Calculated properties

Task: estimate the GGA-PBEsol result for ordered In0.5Al0.5N (P3m1, No. 156).
Answer: elastic constant C33 311.2 GPa and elastic constant C44 59.84 GPa

Q: What does GGA-PBE give for LaLiTi2O6 (P4/mmm, No. 123)?
A: The elastic constant C33 is 303.4 GPa and the elastic constant C44 is 69.11 GPa.

Task: estimate the GGA-PBE result for bismuth scandate (P3m1, No. 156) (with the lattice vectors of LuScO3).
Answer: elastic constant C33 243.5 GPa and elastic constant C44 106.2 GPa

Q: What does rev-vdW-DF2 give for ScNbN2Br2 (P-6m2, No. 187)?
A: The elastic constant C33 is 41.87 GPa and the elastic constant C44 is 14.54 GPa.

Q: What does DFT-LDA give for hexagonal lithium antimonide?
A: The elastic constant C33 is 82.79 GPa, the elastic constant C44 is 17.65 GPa, the Poisson's ratio (Hill average) is 0.174, the longitudinal speed of sound in a polycrystal is 4.631 km/s, the transverse speed of sound in a polycrystal is 2.908 km/s and the elastic Debye temperature is 360.8 K.

Q: What does GGA-PBE give for w-boron nitride (P63mc, No. 186)?
A: The elastic constant C33 is 1028 GPa, the elastic constant C44 is 330.6 GPa, the Poisson's ratio (Hill average) is 0.119, the Vickers hardness (empirical estimate) is 57.90 GPa, the longitudinal speed of sound in a polycrystal is 16.09 km/s and the transverse speed of sound in a polycrystal is 10.58 km/s.
Measurements on it find a Knoop hardness of 3400 kgf/mm², or 33.34 GPa (wurtzite), a longitudinal speed of sound of 16000 m/s (wurtzite, orientational average, inelastic X-ray scattering) and a transverse speed of sound of 11450 m/s (wurtzite, orientational average, inelastic X-ray scattering). Measurements on BN (cubic, F-43m) find a Poisson's ratio of 0.15.

Q: What does DFT-LDA give for platinum ditelluride (P-3m1, No. 164)?
A: The elastic constant C33 is 74.02 GPa and the elastic constant C44 is 41.59 GPa.

Q: What does GGA-PBE give for NiBi2 (P31m, No. 157)?
A: The elastic constant C33 is 43.54 GPa, the elastic constant C44 is 8.46 GPa, the Poisson's ratio (Hill average) is 0.332, the longitudinal speed of sound in a polycrystal is 2.395 km/s, the transverse speed of sound in a polycrystal is 1.200 km/s and the elastic Debye temperature is 136.5 K.

Q: What does GGA-PBEsol give for ordered In0.5Al0.5P (P-4m2, No. 115)?
A: The elastic constant C33 is 107.3 GPa and the elastic constant C44 is 49.60 GPa.

Task: estimate the r²SCAN result for rhombohedral germanium monotelluride.
Answer: elastic constant C33 30.30 GPa, elastic constant C44 26.78 GPa, Poisson's ratio (Hill average) 0.197, longitudinal speed of sound in a polycrystal 3.262 km/s, transverse speed of sound in a polycrystal 2.003 km/s and elastic Debye temperature 216.8 K
In experiments on it, the Poisson's ratio is 0.25 (rhombohedral, ceramic, 300 K, derived from ultrasonic sound velocities), the longitudinal speed of sound is 3.3 km/s (polycrystal, resonant ultrasound spectroscopy), the transverse speed of sound is 1.959 km/s (rhombohedral, ceramic, 300 K, ultrasonic flaw detector) and the Debye temperature is 215.3 K (rhombohedral, ceramic, 300 K, from elastic constants, derived from ultrasonic sound velocities).

Task: estimate the r²SCAN result for TiSiC2 (P3m1).
Answer: elastic constant C33 380.4 GPa, elastic constant C44 49.82 GPa, Poisson's ratio (Hill average) 0.304, longitudinal speed of sound in a polycrystal 9.310 km/s, transverse speed of sound in a polycrystal 4.939 km/s and elastic Debye temperature 724.0 K

Task: estimate the r2SCAN+rVV10 result for Li2MnCoP2 (P-4m2, No. 115).
Answer: elastic constant C33 123.4 GPa, elastic constant C44 37.72 GPa, Poisson's ratio (Hill average) 0.239, longitudinal speed of sound in a polycrystal 6.292 km/s, transverse speed of sound in a polycrystal 3.684 km/s and elastic Debye temperature 515.3 K